Simulation summary

Crystal & Space group & System & Functional & Remark & Result & experimental value \\
\hline
orthorhombic SnIn$_2$GeP$_4$ & Fmm2, No. 42 & neutral vacant P site (VP) (site 1 of 2), supercell of 32 atoms & SOGGA & - & density of states within about 0.4 eV of the Fermi energy 0.178 states/eV per atom & - \\
Sc2ZrIn & I4/mmm & (100) surface, 10.9 Å film & MACE-MPA-0 (machine-learned potential) & - & surface energy 1.27 J m⁻² & - \\
orthorhombic YNiIn$_2$ & Cmcm, No. 63 & Zn-on-Ni substitution (ZnNi), 1 in every 8 substituted & r²SCAN & - & ΔE$_{sub}$ 0.35 eV & - \\
trigonal Zr$_8$In$_2$C$_3$N$_3$ & P$\bar{3}$m1, No. 164 & W-on-Zr substitution (WZr) (next to 6 C), 1 in every 24 substituted & MACE-MPA-0 (machine-learned potential) & - & ΔE$_{sub}$ 1.58 eV & - \\
tetragonal In$_4$AlPAs$_4$ & I$\bar{4}$m2, No. 119 & - & r²SCAN & - & average electron effective mass 0.05 m₀ & - \\
(010)-oriented monoclinic Sc$_6$SiSe$_3$S$_2$ surface & C2/m, No. 12 & 5.6 Å thick & r²SCAN & - & WF 2.84 eV & - \\
tetragonal ordered Sr$_{0.25}$Ca$_{0.75}$Mg & P4/mmm, No. 123 & neutral Sr-on-Mg antisite defect (SrMg), supercell of 32 atoms & r²SCAN & - & max. displacement of host atoms 0.199 Å & - \\
(100)-oriented tetragonal Ba$_4$SbBiO surface & I4mm, No. 107 & 10.4 Å thick & HSE & - & calculated VBM–CBM gap 0.68 eV & - \\
(110)-oriented monoclinic MgSn$_2$ surface & C2/m, No. 12 & 12.3 Å thick & v2-sregTM & - & density of states within about 0.2 eV of the Fermi energy 0.436 states/eV per atom & - \\
triclinic Au$_3$Ge$_2$ & P$\bar{1}$, No. 2 & - & HSE & - & density of states within about 0.2 eV of the Fermi energy 0.288 states/eV per atom & - \\
Te4O9 & R-3 & Li substituting for Te (6-fold site), 1 in 8 & rev-vdW-DF2 & doubtful: the moment doesn't fit the electron count, so bands are partly filled on this k-mesh & net spin magnetisation per cell 0.788 Bohr magnetons; maximum local spin moment 0.044 Bohr magnetons & - \\
tetragonal MgHgSi$_2$P$_4$ & I$\bar{4}$, No. 82 & - & GGA-PBEsol & - & atomic volume 20.8 Å^3/atom & - \\
wurtz-stannite Ag$_2$CdSiS$_4$ & - & Sb-on-Cd substitution (SbCd), 1 in every 4 substituted & GGA-PBEsol & - & ΔE$_{sub}$ 2.06 eV & - \\
Au2Cu & P-62m & - & r2SCAN-L & - & density of states within about 0.4 eV of the Fermi energy 0.297 states/eV per atom & - \\
(100)-oriented tetragonal Nb$_3$Ru$_4$Cu surface & I4/mmm, No. 139 & 4.4 Å thick & GGA-PBEsol & doubtful & density of states within about 0.2 eV of the Fermi energy 0.763 states/eV per atom & - \\
(100)-oriented orthorhombic Sc$_2$Pd$_2$Ga surface & Immm, No. 71 & 8.5 Å thick & PBEsol+D3(BJ)+SOC & doubtful: it includes the strain energy of another functional's geometry & surface energy 2.17 J m⁻² & - \\
trigonal IrNi$_3$Se$_8$ & P$\bar{3}$m1, No. 164 & free-standing 2D crystal, layer count 1 & r2SCAN+rVV10 & - & density of states within about 0.2 eV of the Fermi energy 0.531 states/eV per atom & - \\
Ti3GaC & Cmmm & - & r2SCAN+D3(BJ) & - & density of states within about 0.4 eV of the Fermi energy 0.621 states/eV per atom & - \\
TaNbC & P3m1 & (11-20) surface, 6.2 Å film & r²SCAN & - & average distance from each atom to its closest neighbor 2.110 Å; film thickness measured between the outermost atomic centers 4.584 Å; shortest interatomic distance 2.076 Å & - \\
orthorhombic ZnSiO$_3$ & Pnma, No. 62 & - & GGA-PBEsol & - & hole effective mass (harmonic mean over directions) 1.977 m₀; polycrystalline shear modulus in the Voigt-Reuss-Hill approximation 147.0 GPa; E$_{Hill}$ 371.4 GPa; highest Gamma-point phonon wavenumber of the calculated cell 815.6 cm⁻¹; Poisson's ratio ν$_H$ in the Hill approximation 0.263; longitudinal acoustic velocity (polycrystalline average) 9.001 km/s & - \\
BaIr2As2 & I4/mmm & (100) surface, 6.1 Å film & LDA & doubtful: it includes the strain energy of another functional's geometry & surface energy 1.28 J m⁻² & - \\
Y2TeSe & P4mm & (110) surface, 14.5 Å film & vdW-DF3-opt1 & - & density of states within about 0.2 eV of the Fermi energy 0.533 states/eV per atom & - \\
rhombohedral Au$_6$AgSn$_8$ & R$\bar{3}$, No. 148 & - & r2SCAN+SOC & doubtful: it includes the strain energy of another functional's geometry & E$_{form}$ -0.03 eV per atom & - \\
Ni5Al & P-62m & (10-10) surface, 11.2 Å film & r2SCAN+rVV10 & doubtful: it includes the strain energy of another functional's geometry & surface energy 2.85 J m⁻² & - \\
YZrCu4Si4 & P4/mmm & - & GGA-PBEsol & - & lattice parameter a 3.833 Å; length of lattice vector c 9.948 Å & - \\
Ti2Ta3Si4 & P21/c & - & r2SCAN+SOC & - & density of states within about 0.4 eV of the Fermi energy 0.406 states/eV per atom & - \\
(100)-oriented monoclinic CaYAgS$_3$ surface & P2$_1$/m, No. 11 & 14.6 Å thick & LDA & - & E$_{vac}$ − E$_{CBM}$ 4.76 eV & - \\
(010)-oriented monoclinic Bi$_2$Te$_2$Se surface & P2$_1$/m, No. 11 & 10.8 Å thick & LDA & doubtful: it includes the strain energy of another functional's geometry & surface energy 0.45 J m⁻² & - \\
(111)-oriented L12 VPd$_3$ surface & - & 6.6 Å thick & r2SCAN+rVV10 & - & density of states within about 0.2 eV of the Fermi energy 0.860 states/eV per atom; spin polarization near E$_F$ 56.34 %; maximum local spin moment 2.204 Bohr magnetons & - \\
AlSb & Cm & (010) surface, 9.6 Å film & r²SCAN & - & WF 4.38 eV & AlSb (zincblende, F-43m): work function 4.86 eV \\
lithium aluminum selenide & No. 122 & (110) face, 8.3 Å film & HSE & - & calculated minimum vertical band gap 3.857 eV & bulk LiAlSe2 (Pna21): band gap 3.6 eV (powder, optical band gap) \\
cubic HfRuRhIn & F$\bar{4}$3m, No. 216 & neutral Rh-on-Hf antisite defect (RhHf), 32 atoms per supercell, pure elements as reference & r²SCAN & - & defect formation energy 3.22 eV & - \\